Q: What does DFT-HSE06 give for triclinic CdI2Cl3 (space group P-1, triclinic)?
A: The computed electronic band gap is 1.75 eV.

Task: estimate the r²SCAN+rVV10 result for monoclinic Cs2SrSnI6 (space group P2_1/c, monoclinic).
Answer: computed electronic band gap 3.00 eV

Q: What does DFT-HSE06 give for Mn6O6TeF6 (space group R-3)?
A: The computed electronic band gap is 3.34 eV.

Q: What does r²SCAN+rVV10 give for monoclinic AlHTe (space group C2/m, monoclinic)?
A: The computed electronic band gap is 2.03 eV.

Task: estimate the r²SCAN+rVV10 result for In2SbTe2 (space group Cm).
Answer: computed electronic band gap 0.70 eV

Task: estimate the DFT-PBEsol result for Heusler Co2FeGa.
Answer: computed electronic band gap 0.00 eV
In the lab, it shows a band gap of 0 eV (metallic, no gap).

Task: estimate the r²SCAN+rVV10 result for triclinic MgMoF8 (space group P-1, triclinic).
Answer: computed electronic band gap 3.89 eV

Q: What does DFT-HSE06 give for tetragonal Sr2Fe3O6Te (space group I4/mmm, tetragonal)?
A: The computed electronic band gap is 2.39 eV.